{"formula": "ordered WS1.5Se0.5", "sg": "#156", "xc": "PET-OMAD-S (machine-learned potential)", "remark": "doubtful: it includes the strain energy of another functional's geometry", "formation energy per atom [eV per atom]": -0.82}
{"formula": "S5SeZn6", "sg": "#156", "xc": "PW91", "formation energy per atom [eV per atom]": -0.89}
{"formula": "scandium sesquioxide", "sg": "#167", "xc": "DFT (r2SCAN)", "remark": "doubtful: it includes the strain energy of another functional's geometry", "formation energy per atom [eV per atom]": -3.85, "experimental value": "Sc2O3 (Ia-3): formation enthalpy = -1908.7 kJ/mol (298 K)"}
{"formula": "CsScBr3", "sg": "P63/mmc", "xc": "SevenNet-l3i5 (machine-learned potential)", "formation energy per atom [eV per atom]": -1.78}
{"formula": "F7Rb3Ti", "sg": "#127", "xc": "DFT (PBEsol)", "formation energy per atom [eV per atom]": -3.35}
{"formula": "Ba2FeO6Sn", "sg": "#123", "xc": "DFT (PBE)", "formation energy per atom [eV per atom]": -2.08}
{"formula": "MgS2SeZn2", "sg": "#156", "xc": "DFT (LDA)", "formation energy per atom [eV per atom]": -1.01}
{"formula": "Zr3Fe2SiP2", "sg": "Cmcm", "xc": "DFT (PBE)", "formation energy per atom [eV per atom]": -1.01}
{"formula": "RuNi3Cu2Al4", "sg": "P3m1", "xc": "PET-OMat-S (machine-learned potential)", "formation energy per atom [eV per atom]": -0.30}
{"formula": "Cu3Ni", "sg": "#65", "xc": "DFT (PBE)", "remark": "doubtful: it includes the strain energy of another functional's geometry", "formation energy per atom [eV per atom]": 0.02}
{"formula": "Ni3Cu3Sn2", "sg": "R-3m", "xc": "optB88-vdW", "remark": "doubtful: it includes the strain energy of another functional's geometry", "formation energy per atom [eV per atom]": 0.03}
{"formula": "CuIr", "sg": "#187", "xc": "DFT (r2SCAN)", "formation energy per atom [eV per atom]": 0.12}
{"formula": "InLiO", "sg": "P4/mmm", "xc": "DFT (PBE)", "formation energy per atom [eV per atom]": -1.12}
{"formula": "CoCu2Sn", "sg": "#225", "xc": "AM05", "remark": "not the ground state; doubtful: it includes the strain energy of another functional's geometry", "formation energy per atom [eV per atom]": 0.19}
{"formula": "NbO6Pb2Sn", "sg": "#123", "xc": "DFT (PBE)", "remark": "doubtful: it includes the strain energy of another functional's geometry", "formation energy per atom [eV per atom]": -1.58}
{"formula": "ordered AlAs0.5P0.5", "sg": "#156", "xc": "DFT (LDA)", "formation energy per atom [eV per atom]": -0.55}
{"formula": "yttrium monotelluride", "sg": "#194", "xc": "DFT (LDA)", "formation energy per atom [eV per atom]": -1.45}
{"formula": "O8Si3Ti", "sg": "#5", "xc": "RPBE", "remark": "doubtful: it includes the strain energy of another functional's geometry", "formation energy per atom [eV per atom]": -2.74}
{"formula": "ordered ZrS1.5Te0.5", "sg": "#156", "xc": "SevenNet-0 (machine-learned potential)", "remark": "doubtful: it includes the strain energy of another functional's geometry", "formation energy per atom [eV per atom]": -1.34}
{"formula": "CuPt-ordered Ga0.5Al0.5As", "xc": "DFT (LDA)", "remark": "doubtful: it includes the strain energy of another functional's geometry", "formation energy per atom [eV per atom]": -0.39}
{"formula": "Mg2MnO6Ti", "sg": "#123", "xc": "DFT (PBE)", "remark": "not the ground state", "formation energy per atom [eV per atom]": -2.12}
{"formula": "NbO8Ti3", "sg": "#10", "xc": "optB86b-vdW", "remark": "doubtful: it includes the strain energy of another functional's geometry", "formation energy per atom [eV per atom]": -3.10}
{"formula": "BiO6Pb2Ta", "sg": "#123", "xc": "SevenNet-0 (machine-learned potential)", "formation energy per atom [eV per atom]": -1.56}
{"formula": "NaCl-type scandium monosulphide", "xc": "DFT (LDA)", "formation energy per atom [eV per atom]": -2.24, "experimental value": "formation enthalpy = -413 kJ/mol (powder, 298 K, mass-loss Knudsen effusion)"}